Computed values

Crystal, Symmetry, System, Functional, Mean atomic volume [Å3/atom], experiment
AlPdTi, P6_3/mmc, -1% biaxial strain in the (0001) plane, PET-OMAD-S (machine-learned potential), 14.8, -
MnIn, P4/mmm, -, DFT (PBEsol), 16.3, -
Ca3MgPAsI2, Pm, -, DFT (LDA), 27.2, -
Cu2ZnCdV2O8, C2/m, +4.5% biaxial strain in the (001) plane, DFT (PBEsol), 12.0, -
CTa2Zr, Cmmm, +2% biaxial strain in the (001) plane, DFT (PBEsol), 16.4, -
Pt2Se3Te, P3m1, -, r²SCAN+rVV10, 21.9, -
Co4Rh, I4/m, -, hybrid DFT (HSE06), 12.1, -
Sc3Co6AlIn2, C2/m, -, BEEF-vdW, 14.6, -
yttrium sesquioxide, C2/m, -, DFT (PBEsol), 13.3, Y2O3 (Ia-3): volume 14.81 Å³/atom (diffraction)
Sn2Te5, C2/m, -, r²SCANh, 36.9, -
ZnS, P63mc, +1% biaxial strain in the (0001) plane, Stillinger-Weber (force field), 19.9, "unstrained ZnS (16-layer polytype, P63mc): volume 19.78 Å³/atom (diffraction)"
CoW, Pmma, -, DFT (r2SCAN), 12.9, -
InNiSb, F-43m, -, DFT (r2SCAN), 20.0, -
SeZr2, P-3m1, -, HSE12s, 21.6, SeZr2 (Pnnm): volume 19.98 Å³/atom (diffraction)
Li3S3TaTe, R3m, -, r²SCAN-L, 28.5, -
SrH2PbO2BrCl, Cm, -, DFT (r2SCAN), 18.8, -
MgNOY, P4/mmm, -, DFT (LDA), 12.1, -
CdSb2, I4122, -, PET-OMAD-S (machine-learned potential), 30.6, -
Bi4CdGe2Zn, I-4, -, optPBE-vdW, 35.0, -
CdMg3S4, P-4m2, -, PET-OMAD-S (machine-learned potential), 23.1, -
Nb2As, I4/mmm, -, hybrid DFT (HSE06), 17.0, -
Al2CNTi2, Imm2, -, DFT (LDA), 11.8, -
AgRhS2, R-3m, -, r²SCAN-L, 19.6, -
Br3ClS4Zr2, P1, -, rVV10, 25.9, -